Computed values

r2SCAN run on Tl4UO5 in I4/m finished: bulk modulus = 41 GPa
r2SCAN run on cubic YbH2 finished: bulk modulus = 57 GPa [observed: YbH2 (Pnma): bulk modulus = 40.2 GPa (powder, compression in methanol-ethanol)]
r2SCAN+rVV10 run on CsAl(NH2)4 in P4/n finished: bulk modulus = 20 GPa
r2SCAN+rVV10 run on GeB2O5 in P1 finished: bulk modulus = 28 GPa
r2SCAN run on CaCoGa4 in Pmma finished: bulk modulus = 80 GPa
r2SCAN+rVV10 run on H2Si2O3 in R-3 finished: bulk modulus = 14 GPa
r2SCAN run on Fe3PtAs8 in P2/m finished: bulk modulus = 110 GPa
r2SCAN run on Sr4MgZn in P4/mmm finished: bulk modulus = 18 GPa